Calculated properties

r²SCAN run on Fe4CoAs4H in I4/m finished: formation energy = -0.02 eV/atom
HSE run on ZrSnN₂ in R3m finished: formation energy = -0.64 eV/atom
r²SCAN run on FeNi₂₄Ga₄Ge₃ in Pm3̄m finished: formation energy = -0.24 eV/atom
r2SCAN+U run on SrNiO₃ in Pbca finished: formation energy = -1.87 eV/atom
r²SCAN run on Ni₂CuAl in P4/mmm finished: formation energy = -0.39 eV/atom; vs measured: Ni2CuAl (alloy, Pm-3m): formation enthalpy -155.6 kJ/mol (high-temperature direct reaction calorimetry)
GGA-PBEsol run on ZrRuBeSi in F4̄3m finished: formation energy = -0.41 eV/atom
r2SCAN+rVV10 run on TeO3 in Fd-3m finished: formation energy = -0.98 eV/atom; vs measured: TeO3 (R-3c): formation enthalpy -348 kJ/mol (298 K)
r²SCAN run on HfZrCo₂Al₈Sb₄ in I4/mmm finished: formation energy = -0.10 eV/atom